Computed values

| Compound | Symmetry | Functional | Remark | Volume [Å³/atom] | expt. |
|---|---|---|---|---|---|
| wurtzite CdTe | P63mc | GGA-PBEsol | - | 34 | CdTe (F-43m): volume = 34.01 Å³/atom (diffraction) |
| Si3GeO8 | P3m1, No. 156 | LDA | - | 18 | - |
| DyCoSi | Pnma, No. 62 | SevenNet-l3i5 (machine-learned potential) | - | 17 | volume = 16.86 Å³/atom (diffraction) |
| brownmillerite Sr2In2O5 | - | SevenNet-0 (machine-learned potential) | - | 16 | volume = 15.46 Å³/atom (diffraction) |
| Si2CGe | Pmn21, No. 31 | GGA-PBE | - | 15 | - |
| Cd3SSe2 | P-3m1 | GGA-PBEsol | - | 21 | - |
| Co2PtAl | Pmmm | EAM (force field) | - | 13 | - |
| Cd3Zn2S3Se2 | R3m | Stillinger-Weber (force field) | - | 24 | - |
| Ta2CS | R-3m | SevenNet-0 (machine-learned potential) | - | 14 | - |
| WTiO4 | I-4m2, No. 119 | WC | - | 11 | - |
| Li2CS2O | Cc, No. 9 | GGA-PBE | - | 16 | - |
| BiAuO3 | Ama2 | SevenNet-l3i5 (machine-learned potential) | - | 15 | - |
| Bi3SbS6 | Cm, No. 8 | r²SCAN+D3(BJ) | - | 26 | - |
| alpha-SnO | P4/nmm | LDA | - | 17 | volume = 17.46 Å³/atom (diffraction) |
| NaLiAl2O4 | C2221, No. 20 | GGA-PBEsol | - | 12 | - |
| kotoite-type Mg3B2O6 | - | GGA-PBEsol | - | 9 | volume = 9.29 Å³/atom (diffraction) |
| Ni2InSb | Pmn21, No. 31 | GGA-PBE | - | 17 | - |
| AuSn2 | Fm-3m, No. 225 | LDA | - | 24 | AuSn2 (Pbca): volume = 23.72 Å³/atom (diffraction) |
| SrLi | Pm-3m, No. 221 | PET-OMAD-S (machine-learned potential) | - | 36 | - |
| Cu4SO | P-43m, No. 215 | GGA-PBE | - | 16 | - |
| Cd4Hg4TeS3Se4 | R3m, No. 160 | GGA-PBE | - | 30 | - |
| CuPt-ordered InGaP2 | - | CHGNet 0.3.0 (machine-learned potential) | - | 23 | - |
| SrAlSiH | P3m1 | PET-OMat-S (machine-learned potential) | - | 19 | - |
| PbLi2Sn | Fm-3m, No. 225 | GGA-PBE | - | 22 | - |
| GeSc2Se2Te2 | Imm2 | GGA-PBE | - | 27 | - |
| AgCuAl2 | P-6m2, No. 187 | EAM (force field) | doubtful: it relaxed to a cell whose proportions differ from the given one's by over 8% | 16 | - |
| PdTeSe | P3m1, No. 156 | GGA-PBEsol | - | 21 | - |
| In4B4N4AsP3 | P3m1, No. 156 | PET-OMat-S (machine-learned potential) | - | 14 | - |
| Ti2V2SiGe3 | Fmm2, No. 42 | GGA-PBEsol | - | 15 | - |
| CsKBi2O6 | Fm-3m | revPBE | - | 17 | - |
| Sr3MgSe4 | Pm-3m, No. 221 | rev-vdW-DF2 | - | 29 | - |
| MgCdZn2O4 | Amm2, No. 38 | CHGNet 0.3.0+D3(BJ) (machine-learned potential) | - | 14 | - |